roquesite (copper indium sulfide) | PBE+D3 | cell volume per atom: 21.0 Å3/atom [experimental value: volume 21.20 Å³/atom (diffraction)]
YNaTe4O10 (space group P42/nbc) | r²SCANh | calculated energy gap: 4.51 eV